Calculated properties

LAK run on CdSiP2 chalcopyrite finished: V/N = 22 Å3/atom
AM05 run on Ba3Er2P4S16 [Pbcn, No. 60] finished: V/N = 25 Å3/atom [measured: volume 24.56 Å³/atom (293 K, diffraction)]
DFT-PBE run on Na2In2GeS6 [Cc, No. 9] finished: V/N = 27 Å3/atom [measured: volume 25.07 Å³/atom (293 K, diffraction)]
rVV10 run on BaAl4Se7 [Pc, No. 7] finished: V/N = 27 Å3/atom [measured: volume 25.32 Å³/atom (93 K, diffraction)]
r²SCAN0 run on rhombohedral BiFeO3 [R3c, No. 161] finished: V/N = 12 Å3/atom [measured: volume 12.48 Å³/atom (diffraction)]
DFT-PBE run on demicheleite-(Br) (BiSBr) [Pnma, No. 62] (remark: it relaxed far from the starting structure) finished: V/N = 32 Å3/atom [measured: volume 26.00 Å³/atom (diffraction)]
PBE+D3 run on orthorhombic YFeO3 finished: V/N = 11 Å3/atom [measured: volume 11.19 Å³/atom (diffraction)]
AM05 run on L21 Pd2ZrAl finished: V/N = 16 Å3/atom
r²SCAN+D3 run on CsYCdSe3 [Cmcm, No. 63] finished: V/N = 31 Å3/atom [measured: volume 30.91 Å³/atom (153 K, diffraction)]
rVV10 run on Na2Ga2GeS6 [Fdd2] finished: V/N = 24 Å3/atom [measured: volume 23.31 Å³/atom (293 K, diffraction)]
rVV10 run on Ta5Ge3 [I4/mcm, No. 140] finished: V/N = 17 Å3/atom
BEEF-vdW run on Mg2GeSe4 [Pnma, No. 62] finished: V/N = 25 Å3/atom